Simulation summary

Pt3CoSi4 (platinum cobalt silicide) in P21/m, no. 11 ((010) biaxial strain, ε = +2%) was studied in PBEsol, where its lattice parameter a equals 5.497 Å, its unit cell dimension b equals 3.436 Å, its c lattice constant equals 12.04 Å, its mass density equals 11.05 g/cc, its mean nearest-neighbour distance equals 2.370 Å and its shortest center-to-vertex distance in the Si coordination polyhedron equals 2.320 Å. Hf3Zr2TiN6 (hafnium zirconium titanium nitride) in C2/m, no. 12 (uniaxial strain ∥ [001]: +2.4%) was studied in r²SCAN, where its lattice parameter a equals 10.00 Å, its unit cell dimension b equals 4.484 Å, its c lattice constant equals 6.548 Å, its mass density equals 10.16 g/cc, its mean nearest-neighbour distance equals 2.222 Å and its shortest center-to-vertex distance in the Hf coordination polyhedron equals 2.199 Å. HfTi2NiSi4 (hafnium titanium nickel silicide) in Pm, no. 6 ((010) biaxial strain, ε = -2%) was studied in PBEsol, where its lattice parameter a equals 4.949 Å, its unit cell dimension b equals 3.756 Å, its c lattice constant equals 6.115 Å, its mass density equals 6.561 g/cc, its mean nearest-neighbour distance equals 2.433 Å and its shortest center-to-vertex distance in the Ti coordination polyhedron equals 2.502 Å. ScGaO3 (scandium gallium oxide) in Pnma, no. 62 (uniaxial strain ∥ [001]: -0.75%) was studied in PBE, where its lattice parameter a equals 5.375 Å, its unit cell dimension b equals 7.660 Å, its c lattice constant equals 5.018 Å, its mass density equals 5.230 g/cc, its mean nearest-neighbour distance equals 1.996 Å and its shortest center-to-vertex distance in the Ga coordination polyhedron equals 1.957 Å. Within PBE+D3(BJ), Zn2SbBr in P3m1, no. 156 is found to have a lattice parameter a of 4.399 Å, a c lattice constant of 6.868 Å, a mass density of 4.796 g/cc, a mean nearest-neighbour distance of 2.604 Å, a shortest center-to-vertex distance in the Br coordination polyhedron of 2.767 Å and a largest Br–ligand distance in the first coordination shell of 2.924 Å. Within PBE, ordered Ge0.5Si0.5O2 in F-43m, no. 216 is found to have a lattice parameter a of 7.724 Å, a mass density of 2.374 g/cc and a mean nearest-neighbour distance of 1.635 Å. Within LDA, Li2Zn2AlSb (lithium zinc aluminum antimonide) in R3m, no. 160 is found to have a lattice parameter a of 4.345 Å, a c lattice constant of 19.25 Å, a mass density of 4.645 g/cc, a mean nearest-neighbour distance of 2.614 Å, a shortest center-to-vertex distance in the Li coordination polyhedron of 2.671 Å and a largest Li–ligand distance in the first coordination shell of 3.276 Å. Within PBEsol, HfSnO4 (hafnium tin oxide) in Cmmm, no. 65 ((001) biaxial strain, ε = -2.25%) is found to have a lattice parameter a of 6.621 Å, a unit cell dimension b of 6.671 Å, a c lattice constant of 3.246 Å, a mass density of 8.365 g/cc, a mean nearest-neighbour distance of 2.036 Å and a shortest center-to-vertex distance in the O coordination polyhedron of 2.031 Å. ordered Sc0.25In0.25Al0.5N in P3m1, no. 156 ((11-20) biaxial strain, ε = -1.5%) was studied in PBE, where its lattice parameter a equals 3.306 Å, its c lattice constant equals 10.60 Å, its mass density equals 4.402 g/cc, its mean nearest-neighbour distance equals 1.946 Å, its shortest center-to-vertex distance in the In coordination polyhedron equals 2.092 Å and its largest In–ligand distance in the first coordination shell equals 2.206 Å. Within PBEsol, In3NPAs in Imm2, no. 44 is found to have a lattice parameter a of 4.010 Å, a unit cell dimension b of 4.014 Å, a c lattice constant of 16.74 Å, a mass density of 5.724 g/cc and a mean nearest-neighbour distance of 2.398 Å. Cu2In2SSe3 in C2 was studied in LDA, where its lattice parameter a equals 12.67 Å, its unit cell dimension b equals 5.635 Å, its c lattice constant equals 5.646 Å, its mass density equals 5.753 g/cc, its mean nearest-neighbour distance equals 2.351 Å and its β angle of the conventional unit cell equals 116.4 degrees. Within PBEsol, ordered ZnGa0.5Al1.5O4 in Cm, no. 8 is found to have a lattice parameter a of 17.13 Å, a unit cell dimension b of 3.091 Å, a c lattice constant of 5.352 Å, a mass density of 4.825 g/cc, a mean nearest-neighbour distance of 1.903 Å and a β angle of the conventional unit cell of 95.98 degrees. MnFePdNi5 in P4/mmm was studied in PBEsol, where its lattice parameter a equals 3.580 Å, its c lattice constant equals 7.078 Å, its mass density equals 9.345 g/cc, its mean nearest-neighbour distance equals 2.468 Å, its shortest center-to-vertex distance in the Mn coordination polyhedron equals 2.532 Å and its largest Mn–ligand distance in the first coordination shell equals 2.590 Å. Ti2NbCu3 intermetallic in P3m1, no. 156 (pressurized to 15 GPa) was studied in PBEsol, where its lattice parameter a equals 2.615 Å, its c lattice constant equals 13.19 Å, its mass density equals 8.062 g/cc and its mean nearest-neighbour distance equals 2.566 Å. TaNi3Cu3Ga intermetallic in Pmmm, no. 47 (pressurized to 8 GPa) was studied in PBEsol, where its lattice parameter a equals 3.637 Å, its unit cell dimension b equals 3.799 Å, its mass density equals 11.09 g/cc, its mean nearest-neighbour distance equals 2.455 Å, its shortest center-to-vertex distance in the Ta coordination polyhedron equals 2.497 Å and its largest Ta–ligand distance in the first coordination shell equals 2.630 Å. delafossite LuAgO2 in R-3m was studied in PBEsol, where its lattice parameter a equals 3.397 Å, its c lattice constant equals 18.50 Å, its mass density equals 8.482 g/cc and its mean nearest-neighbour distance equals 2.086 Å. Experiment gives LuAgO2 (R-3m) a = 3.409, c = 18.588 Å (powder XRD). VReAsP in P3m1, no. 156 (pressurized to 1.5 GPa) was studied in PBEsol, where its lattice parameter a equals 3.165 Å, its c lattice constant equals 6.462 Å, its mass density equals 10.16 g/cc, its mean nearest-neighbour distance equals 2.388 Å and its average Re-site bond length (6 nearest neighbors) equals 2.478 Å. Ti6BSi2 in P-62m was studied in PBEsol, where its lattice parameter a equals 6.727 Å, its c lattice constant equals 3.279 Å, its mass density equals 4.577 g/cc, its mean nearest-neighbour distance equals 2.479 Å, its shortest center-to-vertex distance in the B coordination polyhedron equals 2.296 Å and its largest B–ligand distance in the first coordination shell equals 2.296 Å. As measured, it has a = 6.801, c = 3.338 Å (diffraction). FeCoNi in P3m1 (-1.5% uniaxial strain along [0001]) was studied in PBEsol, where its lattice parameter a equals 2.467 Å, its c lattice constant equals 6.006 Å, its mass density equals 9.103 g/cc, its mean nearest-neighbour distance equals 2.449 Å, its shortest center-to-vertex distance in the Ni coordination polyhedron equals 2.445 Å and its largest Ni–ligand distance in the first coordination shell equals 2.467 Å. Within rev-vdW-DF2, ordered W0.5Mo0.5Te2 in P-3m1, no. 164 ((0001) biaxial strain, ε = -1.6%) is found to have a lattice parameter a of 3.478 Å, a c lattice constant of 28.41 Å, a mass density of 8.817 g/cc, a mean nearest-neighbour distance of 2.725 Å, a shortest center-to-vertex distance in the W coordination polyhedron of 2.728 Å and a largest W–ligand distance in the first coordination shell of 2.728 Å. Fe3CoPtNi in P4mm (-0.5% biaxial strain in the (001) plane) was studied in PBEsol, where its lattice parameter a equals 2.628 Å, its c lattice constant equals 10.20 Å, its mass density equals 11.33 g/cc, its mean nearest-neighbour distance equals 2.472 Å, its shortest center-to-vertex distance in the Ni coordination polyhedron equals 2.469 Å and its largest Ni–ligand distance in the first coordination shell equals 2.628 Å. Within rVV10, GeBi2Te4 in R3m, no. 160 ((0001) biaxial strain, ε = +3%) is found to have a lattice parameter a of 4.556 Å, a c lattice constant of 40.96 Å, a mass density of 6.774 g/cc, a mean nearest-neighbour distance of 3.107 Å, a shortest center-to-vertex distance in the Ge coordination polyhedron of 2.950 Å and a largest Ge–ligand distance in the first coordination shell of 2.950 Å. In the lab, unstrained GeBi2Te4 (hexagonal, R-3m) shows a density of 7.54 g/cm³. Within PBEsol, TaIrCo2 intermetallic in P4/mmm, no. 123 is found to have a lattice parameter a of 3.721 Å, a c lattice constant of 3.666 Å, a mass density of 16.06 g/cc and a mean nearest-neighbour distance of 2.612 Å. ordered W0.25Mo0.75S1.5Se0.5 in Pm, no. 6 (uniaxial strain ∥ [010]: -0.5%) was studied in r²SCAN+D3(BJ), where its lattice parameter a equals 5.548 Å, its unit cell dimension b equals 3.187 Å, its c lattice constant equals 12.55 Å, its mass density equals 6.152 g/cc, its mean nearest-neighbour distance equals 2.418 Å and its shortest center-to-vertex distance in the Se coordination polyhedron equals 2.518 Å.